DFT results

formula; space group; system; expt.; theory; remark; result
trigonal AlF6NaRb2; P-3m1; -; -; SevenNet-l3i5 (machine-learned potential); -; formation energy per atom -3.17 eV/atom
rhombohedral Cd4Hg3S6Se; R3m; under 2 GPa pressure; -; DFT (r2SCAN); -; dilatation ΔV/V -3.128 %
tetragonal Be4MgSSe4; I-4m2; -; -; PET-MAD-S 1.6 (machine-learned potential); -; formation energy per atom -1.05 eV/atom
orthorhombic BaIn2; Imma; -; -; DFT (PBEsol); -; density of electronic states g(E) within roughly 0.2 eV on either side of the Fermi level 0.224 states/eV per atom
orthorhombic Ge3PbTi8; Imm2; under 2.5 GPa pressure; -; PET-MAD-S 1.6 (machine-learned potential); -; wavenumber of the lowest-lying optical phonon at the Brillouin zone centre (negative if imaginary) 81.68 cm-1
tetragonal AuCaSi; P4/nmm; -; -; vdW-DF-cx; -; formation energy per atom -0.51 eV/atom
α-CTa2; P-3m1; -; volume = 13.77 Å³/atom (293 K, diffraction); r2SCAN+SOC; -; volume 13.8 Å^3/atom
Cs2MgPbSe3S; Cm; -; -; DD-RSH-CAM; -; calculated bandgap energy 2.82 eV
SnTe; Pnma; -; SnTe (rock salt, Fm-3m): band gap = 0.18 eV; HISS+SOC; -; calculated bandgap energy 0.49 eV
monoclinic GePbPt4Sn2Zr4; Cm; -; -; optB86b-vdW; doubtful: it includes the strain energy of another functional's geometry; formation energy per atom -0.94 eV/atom
rhombohedral BaO6SrZr2; R3; -; -; DFT (r2SCAN); -; volume 15.6 Å^3/atom
rhombohedral AlLuO6Sc2; R3; -; -; hybrid DFT (HSE06); doubtful: it includes the strain energy of another functional's geometry; mixing energy relative to LuSc3O6 and LuAl3O6 in the R3 structure 41.35 meV per atom